Within r2SCAN+U, Li₄CrSbO₆ (#5) is found to have an atomic volume of 9.2 Å^3/atom. Within r2SCAN+rVV10, AgIrTe2 (R-3m) is found to have an atomic volume of 27.2 Å^3/atom. Ag2PbThBr8 (P-1) was studied in r2SCAN+rVV10, where its atomic volume equals 32.3 Å^3/atom. Within r2SCAN, Rb2Al2SnSi (P4mm) is found to have an atomic volume of 29.5 Å^3/atom. Within r2SCAN+rVV10, KZnP (#187) is found to have an atomic volume of 23.9 Å^3/atom. In the lab, KZnP (P63/mmc) shows a volume of 24.48 Å³/atom (diffraction). Within r2SCAN, MgAg₁₄Ge (#38) is found to have an atomic volume of 17.4 Å^3/atom. Pd₂RhSn (#123) was studied in r2SCAN, where its atomic volume equals 15.7 Å^3/atom. vanadium(III) fluoride (#88) was studied in r2SCAN+U, where its atomic volume equals 17.4 Å^3/atom. Experiment gives VF3 (R-3c) a volume of 12.95 Å³/atom (diffraction). Ba₂Pb(AsO₄)₂ (#166) was studied in r2SCAN, where its atomic volume equals 15.4 Å^3/atom. Within r2SCAN, CoNi₅Al₆ (#65) is found to have an atomic volume of 11.7 Å^3/atom. Ti₈C₄O₃N (#166) was studied in r2SCAN, where its atomic volume equals 9.9 Å^3/atom. EuAl2Si2 (P-3m1) was studied in r2SCAN, where its atomic volume equals 21.4 Å^3/atom. Experiment gives it a volume of 21.98 Å³/atom (293 K, diffraction). Within r2SCAN, neodymium hydroxide (#176) is found to have an atomic volume of 9.6 Å^3/atom. Within r2SCAN, Y5CS4 (I4/mmm) is found to have an atomic volume of 20.4 Å^3/atom. cubic Mn-I boracite (Mn₃B₇O₁₃I) was studied in r2SCAN+U, where its atomic volume equals 9.7 Å^3/atom. As measured, Mn3B7O13I (Pca21) has a volume of 9.79 Å³/atom (diffraction). Within r2SCAN+rVV10, PaHBr₂ (#160) is found to have an atomic volume of 23.2 Å^3/atom.